CsInCl3 in No. 87 (r2SCAN+rVV10 optimized structure) was studied in HSE06 with spin-orbit coupling, where its calculated band gap equals 2.56 eV. In experiments on it, the optical gap is 2.9 eV (charge-ordered distorted double perovskite, 300 K, optical absorbance in diamond anvil cell).
stannite-type CZGeSe was studied in revPBE, where its formation energy equals -0.33 eV per atom.
Within optB88-vdW, half-Heusler LaPdBi is found to have a formation energy of -1.00 eV per atom.
Within HSE06+D3, Heusler Ru2TiSn in No. 225 is found to have a calculated band gap of 0.68 eV.
Within vdW-DF3-opt2, diiridium trisulfide in No. 60 is found to have a volume of 15.8 Å³ per atom.
Within r2SCAN+D3, hcp Cd in P63/mmc is found to have a volume of 21.3 Å³ per atom. Experiment gives it a volume of 21.59 Å³/atom (diffraction).
Within B3LYP, lanthanum hexaboride in No. 221 is found to have a volume of 10.3 Å³ per atom. When it is measured, the volume is 10.26 Å³/atom (diffraction).
Within LDA, LiCa3OsO6 in No. 167 is found to have a lattice constant a of 9.066 Å and a lattice constant c of 10.551 Å. In the lab, it shows a = 9.274, c = 10.78 Å (290 K, diffraction).
AlB2-type hafnium diboride in No. 191 was studied in revPBE+D3, where its formation energy equals -1.13 eV per atom. As measured, HfB2 (P6/mmm) has a formation enthalpy of -319.6 kJ/mol, or -1.104 eV/atom (298 K, vapour pressure).
baddeleyite (zirconium(IV) oxide) was studied in PBE0, where its lattice constant a equals 5.151 Å, its lattice constant b equals 5.198 Å, its lattice constant c equals 5.323 Å and its cell angle β equals 99.51 degrees. Measurements on it find a = 5.145, b = 5.208 Å (monoclinic (baddeleyite), on the paper's own axes).
Within r2SCANh, scheelite-type lead molybdenum oxide is found to have a bulk modulus of 77 GPa. Experiment gives PbMoO4 (I41/a) a bulk modulus of 67 GPa (scheelite, high-pressure powder x-ray diffraction).
Within r2SCANh, CdSiP2 in I-42d is found to have a Debye temperature of 398 K. When it is measured, the Debye temperature is 282 K (chalcopyrite).
Sn2P2Se6 in P21/c was studied in r2SCAN, corrected for spin-orbit coupling (remark: it relaxed far from the starting structure), where its formation energy equals -0.28 eV per atom.
LiSn2As2 in No. 166 was studied in LAK, where its volume equals 26.1 Å³ per atom.
Within RPBE, smithsonite (ZnCO3) in R-3c is found to have a bulk modulus of 98 GPa. Measurements on ZnCO3 (R-3c) find a bulk modulus of 124 GPa (compression equation of state).
CeRh3 in No. 221 was studied in r2SCAN+rVV10, where its formation energy equals -0.65 eV per atom.